Benchmark for Na2In2GeS6 (Cc)

Density
- measured: 3.255 g/cm³ (monoclinic, from X-ray cell)
- calculated, HSE06+D3: 3.41 g/cm³
- calculated, r2SCAN+rVV10: 3.27 g/cm³
- calculated, DFT-PBE: 3.06 g/cm³
- calculated, DFT-r2SCAN: 3.17 g/cm³
- calculated, DFT-PBEsol: 3.243 g/cm³

Volume
- measured: 25.07 Å³/atom (293 K, diffraction)
- calculated, DFT-HSE06: 25.93 Å³/atom
- calculated, DFT-r2SCAN: 25.74 Å³/atom
- calculated, B3LYP: 27.31 Å³/atom
- calculated, HSEsol: 25.14 Å³/atom
- calculated, BEEF-vdW: 26.75 Å³/atom
- calculated, DFT-PBEsol: 25.26 Å³/atom
- calculated, DFT (LDA): 23.85 Å³/atom
- calculated, PBE0: 26.05 Å³/atom
- calculated, r2SCAN0: 25.5 Å³/atom
- calculated, r2SCAN+D4: 25.17 Å³/atom
- calculated, BLYP: 28.37 Å³/atom
- calculated, DFT-PBE: 26.67 Å³/atom
- calculated, optB88-vdW: 25.49 Å³/atom
- calculated, r2SCAN+rVV10: 24.97 Å³/atom

Band gap
- measured: 3.17 eV (powder, 298 K, UV-vis diffuse reflectance)
- calculated, DFT-PBE: 2.24 eV
- calculated, DFT (LDA): 2.06 eV
- calculated, revPBE+D3: 2.27 eV
- calculated, HSEsol: 3.41 eV
- calculated, BEEF-vdW: 2.24 eV
- calculated, HISS, on the r2SCAN+rVV10 structure: 3.87 eV
- calculated, PBEsol-1/2, on the r2SCAN+rVV10 structure: 3.24 eV
- calculated, PBE0: 4.13 eV
- calculated, DFT-r2SCAN: 2.81 eV
- calculated, r2SCANh: 3.47 eV
- calculated, mBJ: 3.49 eV
- calculated, PBEsol+D3(BJ): 2.27 eV
- calculated, DFT-HSE06: 3.43 eV
- calculated, DD-RSH-CAM with spin-orbit coupling, on the r2SCAN+rVV10 structure: 4.27 eV